At the evGW0 from r²SCAN level, GeSi2O6 [C2] shows a smallest direct gap from eigenvalue self-consistent GW0 of 8.48 eV.
According to evGW0 from r²SCAN, half-Heusler ZrRuTe has a smallest direct gap from eigenvalue self-consistent GW0 of 1.56 eV.
When Se0.5Te0.5 (alloy, P3121) is measured, the optical gap is 0.75 eV (approximate, nominal composition, optical absorption). According to evGW0 from r²SCAN, TeSe [#154] has a smallest direct gap from eigenvalue self-consistent GW0 of 1.31 eV.
At the evGW0 from r²SCAN level, Ga3GeCN3 [Pmn21] shows a smallest direct gap from eigenvalue self-consistent GW0 of 3.44 eV.
According to evGW0 from r²SCAN, Rb4CuCdSnSb [#51] has a smallest direct gap from eigenvalue self-consistent GW0 of 1.09 eV.
Measurements on BeGeN2 (Pmc21) find a band gap of 4.9 eV (powder, diffuse reflectance). At the evGW0 from r²SCAN level, BeGeN2 [#115] shows a smallest direct gap from eigenvalue self-consistent GW0 of 5.05 eV.
At the evGW0 from r²SCAN level, Cs2ZnSn [#63] shows a smallest direct gap from eigenvalue self-consistent GW0 of 1.33 eV.
At the evGW0 from r²SCAN level, chalcopyrite BeGeP2 shows a smallest direct gap from eigenvalue self-consistent GW0 of 2.17 eV.
In experiments on SnS (alpha-SnS, orthorhombic Pnma), the smallest direct gap is 1.39 eV (single crystal, 27 K, spectroscopic ellipsometry). At the evGW0 from r²SCAN level, SnS (tin monosulfide) [#198] shows a smallest direct gap from eigenvalue self-consistent GW0 of 2.43 eV.
At the evGW0 from r²SCAN level, CsRbCdSnTe4 [Fdd2] shows a smallest direct gap from eigenvalue self-consistent GW0 of 2.19 eV.
At the evGW0 from r²SCAN level, Be2VN3 [#36] shows a smallest direct gap from eigenvalue self-consistent GW0 of 3.34 eV.
Experimentally, WMoSe2S2 (alloy, P63/mmc) has an optical gap of 1.74 eV (nanostructure, UV-Vis absorbance). According to evGW0 from r²SCAN, WMoSe2S2 [#187] has a smallest direct gap from eigenvalue self-consistent GW0 of 1.32 eV.
According to evGW0 from r²SCAN, MgGa2GeN4 [#7] has a smallest direct gap from eigenvalue self-consistent GW0 of 4.03 eV.
At the evGW0 from r²SCAN level, chalcopyrite BeCN2 [I-42d] shows a smallest direct gap from eigenvalue self-consistent GW0 of 6.01 eV.
At the evGW0 from r²SCAN level, Rb4SnO4 [#2] shows a smallest direct gap from eigenvalue self-consistent GW0 of 5.12 eV.
At the evGW0 from r²SCAN level, MgSn4Te5 [#87] shows a smallest direct gap from eigenvalue self-consistent GW0 of 0.94 eV.